## Ag$_{3}$AuIn$_{8}$ [P422]
DFT (r2SCAN) results
unit-cell parameter a: 6.814 Å
c: 5.795 Å
density ρ: 8.882 g/cc
mean nearest-neighbour distance: 2.927 Å

## C$_{7}$H$_{8}$O$_{2}$Te [P$\bar{1}$], -0.75% [010] uniaxial strain
HSE06+D3 results
unit-cell parameter a: 7.907 Å
lattice constant b: 7.962 Å
c: 8.095 Å
density ρ: 2.111 g/cc
mean nearest-neighbour distance: 1.201 Å
shortest bond length from O to its first coordination sphere: 1.236 Å

## NaSn$_{2}$As$_{2}$ [R$\bar{3}$m]
DFT (r2SCAN) results
unit-cell parameter a: 4.027 Å
c: 27.65 Å
density ρ: 5.263 g/cc
mean nearest-neighbour distance: 2.769 Å
experiment: a = 4.004, c = 27.594 Å (trigonal layered, SnAs bilayers, hexagonal setting, powder XRD)

## MoMnGaC [P$\bar{3}$m1]
DFT (r2SCAN) results
unit-cell parameter a: 2.973 Å
c: 12.81 Å
density ρ: 7.879 g/cc
mean nearest-neighbour distance: 2.206 Å

## Ge$_{10}$SiC [Cm], under 1 GPa
DFT (r2SCAN) results
unit-cell parameter a: 14.33 Å
lattice constant b: 3.839 Å
c: 9.214 Å
density ρ: 5.226 g/cc
mean nearest-neighbour distance: 2.281 Å
shortest bond length from C to its first coordination sphere: 2.054 Å

## indium antimonide [Cmcm]
DFT (r2SCAN) results
unit-cell parameter a: 6.079 Å
lattice constant b: 6.165 Å
c: 18.42 Å
density ρ: 6.831 g/cc
mean nearest-neighbour distance: 2.968 Å
shortest bond length from Sb to its first coordination sphere: 2.855 Å
experiment: InSb (zincblende, F-43m): density = 5780 kg/m³ (298 K)

## ordered CGe$_{0.5}$Si$_{0.5}$ [R3m], (0001) in-plane biaxial strain of -2%
r2SCAN+rVV10 results
unit-cell parameter a: 2.837 Å
c: 39.73 Å
density ρ: 4.487 g/cc
mean nearest-neighbour distance: 1.836 Å
shortest bond length from Si to its first coordination sphere: 1.791 Å
maximum first-shell Si–neighbour separation r$_{max}$: 1.838 Å

## Co5Ni2Si2Ge2 [P3m1]
DFT (r2SCAN) results
unit-cell parameter a: 3.863 Å
c: 9.936 Å
density ρ: 7.934 g/cc
mean nearest-neighbour distance: 2.319 Å

## Nb$_{3}$Mo$_{3}$PbGe [R3], +2% [0001] uniaxial strain
DFT (r2SCAN) results
unit-cell parameter a: 7.223 Å
c: 9.101 Å
density ρ: 10.25 g/cc
mean nearest-neighbour distance: 2.594 Å
shortest bond length from Ge to its first coordination sphere: 2.841 Å
maximum first-shell Ge–neighbour separation r$_{max}$: 2.891 Å

## TiVO$_{4}$ [I$\bar{4}$m2], (001) in-plane biaxial strain of -0.75%
DFT (r2SCAN) results
unit-cell parameter a: 3.725 Å
c: 9.568 Å
density ρ: 4.073 g/cc
mean nearest-neighbour distance: 1.907 Å
shortest bond length from Ti to its first coordination sphere: 1.914 Å
maximum first-shell Ti–neighbour separation r$_{max}$: 2.016 Å

## KCrF6 [R-3], spins parallel
DFT (PBEsol) results
unit-cell parameter a: 7.406 Å
c: 7.228 Å
density ρ: 2.975 g/cc
mean nearest-neighbour distance: 1.905 Å

## TiWAl$_{6}$ [C2/m], -0.5% [100] uniaxial strain
DFT (r2SCAN) results
unit-cell parameter a: 9.160 Å
lattice constant b: 3.782 Å
c: 7.624 Å
density ρ: 5.425 g/cc
mean nearest-neighbour distance: 2.682 Å
shortest bond length from Ti to its first coordination sphere: 2.682 Å

## C3H12GaN [R3m], at 4 GPa
HSE06+D3 results
unit-cell parameter a: 8.502 Å
c: 6.116 Å
density ρ: 1.716 g/cc
mean nearest-neighbour distance: 1.218 Å
shortest bond length from H to its first coordination sphere: 1.088 Å
maximum first-shell H–neighbour separation r$_{max}$: 1.546 Å
experiment: C3H12GaN (R3m) at ambient pressure: a = 9.297, c = 6.665 Å (150 K, diffraction)

## C$_{8}$H$_{6}$S$_{2}$ [P2$_{1}$/c]
HSE06+D3 results
unit-cell parameter a: 8.541 Å
lattice constant b: 5.817 Å
c: 8.203 Å
density ρ: 1.440 g/cc
mean nearest-neighbour distance: 1.195 Å
β (conventional cell): 109.8 °
experiment: a = 7.734, b = 5.729, c = 8.933 Å (single crystal, 133 K, single-crystal X-ray diffraction, on the paper's own axes)

## Co3CuNi4 [Cm], +3% biaxial strain in the (001) plane
DFT (r2SCAN) results
unit-cell parameter a: 16.72 Å
lattice constant b: 2.522 Å
c: 4.258 Å
density ρ: 8.832 g/cc
mean nearest-neighbour distance: 2.456 Å
shortest bond length from Co to its first coordination sphere: 2.428 Å

## Hf$_{6}$InGaN [F$\bar{4}$3m]
DFT (r2SCAN) results
unit-cell parameter a: 8.779 Å
density ρ: 12.46 g/cc
mean nearest-neighbour distance: 2.432 Å

## Pt$_{3}$AgCu$_{4}$ [Pmm2], -3% [010] uniaxial strain
DFT (r2SCAN) results
unit-cell parameter a: 2.737 Å
lattice constant b: 7.310 Å
c: 5.479 Å
density ρ: 14.35 g/cc
mean nearest-neighbour distance: 2.592 Å
shortest bond length from Cu to its first coordination sphere: 2.574 Å

## Sr2AlNbO6 [Fm-3m], +0.75% biaxial strain in the (111) plane
hybrid DFT (HSE06) results
unit-cell parameter a: 7.799 Å
density ρ: 5.478 g/cc
mean nearest-neighbour distance: 2.092 Å
shortest bond length from O to its first coordination sphere: 1.923 Å
maximum first-shell O–neighbour separation r$_{max}$: 1.976 Å
lattice strain Δd/d$_{0}$ of the (111) planes: -0.404 %
experiment: unstrained Sr2AlNbO6 (Fm-3m): a = 7.786 Å (experimental cell edge)

## GdFeO3-type lanthanum titanium trioxide, +0.8% [001] uniaxial strain
DFT (r2SCAN) results
unit-cell parameter a: 5.588 Å
lattice constant b: 7.876 Å
c: 5.606 Å
density ρ: 6.320 g/cc
mean nearest-neighbour distance: 2.103 Å
shortest bond length from O to its first coordination sphere: 2.004 Å
experiment: LaTiO3 (orthorhombic GdFeO3-type perovskite, Pnma): a = 5.607, b = 7.918, c = 5.625 Å (298 K, Pnma setting, diffraction, on the paper's own axes)

## PbSnS$_{2}$ [Amm2]
r2SCAN+rVV10 results
unit-cell parameter a: 4.146 Å
lattice constant b: 4.102 Å
c: 11.64 Å
density ρ: 6.543 g/cc
mean nearest-neighbour distance: 2.635 Å
experiment: PbSnS2 (teallite, Pnma): density = 6.36 g/cm³ (measured on mineral)

## GaAl3SbAs3 [P3m1]
hybrid DFT (HSE06) results
unit-cell parameter a: 4.089 Å
c: 13.49 Å
density ρ: 4.226 g/cc
mean nearest-neighbour distance: 2.487 Å
shortest bond length from As to its first coordination sphere: 2.466 Å
maximum first-shell As–neighbour separation r$_{max}$: 2.493 Å

## B1 chromium monocarbide
DFT (PBEsol) results
unit-cell parameter a: 4.033 Å
density ρ: 6.483 g/cc
mean nearest-neighbour distance: 2.016 Å
shortest bond length from C to its first coordination sphere: 2.016 Å
maximum first-shell C–neighbour separation r$_{max}$: 2.016 Å
experiment: a = 4.03 Å (NaCl type)

## KAg2PCl6 [R3], +1% biaxial strain in the (0001) plane
hybrid DFT (HSE06) results
unit-cell parameter a: 7.405 Å
c: 20.18 Å
density ρ: 2.591 g/cc
mean nearest-neighbour distance: 2.415 Å
shortest bond length from Ag to its first coordination sphere: 2.503 Å
maximum first-shell Ag–neighbour separation r$_{max}$: 3.328 Å

## ordered GaTe$_{0.5}$Se$_{0.5}$ [P6$_{3}$mc]
HSE06+D3 results
unit-cell parameter a: 3.923 Å
c: 16.82 Å
density ρ: 5.128 g/cc
mean nearest-neighbour distance: 2.506 Å